TaGe2 (space group P6222), -1.5% uniaxial strain along [0001] | optB88-vdW | volume: 16.6 Å³ per atom [expt.: unstrained TaGe2 (P6222): volume 15.79 Å³/atom (diffraction)]
HfZrNb2Si8 (space group Imm2) | MACE-MPA-0 (machine-learned potential) | energy of formation: -0.51 eV per atom
trigonal KAgF₂ (space group P3̄m1, trigonal) | DFT-LDA | volume: 15.4 Å³ per atom
monoclinic platinum diarsenide (PtAs₂) (space group C2/c, monoclinic) | DFT-LDA | mean distance from the Pt site to its 4 nearest neighbours: 2.412 Å
trigonal Cd₃ZnSe₃Te (space group P3m1, trigonal) | PET-OMAD-S (machine-learned potential) (remark: without LO-TO splitting) | top optical phonon: 216 cm⁻¹
cubic palladium(II) selenide (PdSe) (space group F4̄3m, cubic) | optB86b-vdW (remark: doubtful: it includes the strain energy of another functional's geometry) | energy of formation: -0.02 eV per atom
orthorhombic cerium monosilicide (CeSi) (space group Pnma, orthorhombic), -3% uniaxial strain along [010] | DFT (PBE) | volume: 22.9 Å³ per atom [expt.: unstrained CeSi (Pnma): volume 24.42 Å³/atom (diffraction)]
Fe2CoPtNi4 (space group Pmm2) | optB88-vdW (remark: doubtful: it includes the strain energy of another functional's geometry) | energy of formation: -0.09 eV per atom
Sn4SSe2Te (space group Pm), on the lattice of Ge4SSe2Te | MS2 | density of states within about 0.2 eV of the Fermi level: 0.090 states/eV per atom
hexagonal NiPtAl₆ (space group P6̄m2, hexagonal) | DFT (PBE) | calculated band gap: 0.00 eV
orthorhombic PtMn₂ (space group Immm, orthorhombic) | PET-OMat-S (machine-learned potential) (remark: not the ground state; without LO-TO splitting) | top optical phonon: 283 cm⁻¹
wurtzite magnesium telluride (space group P6₃mc, hexagonal), started as wurtzite | DFT (PBE) (remark: without LO-TO splitting) | top optical phonon: 255 cm⁻¹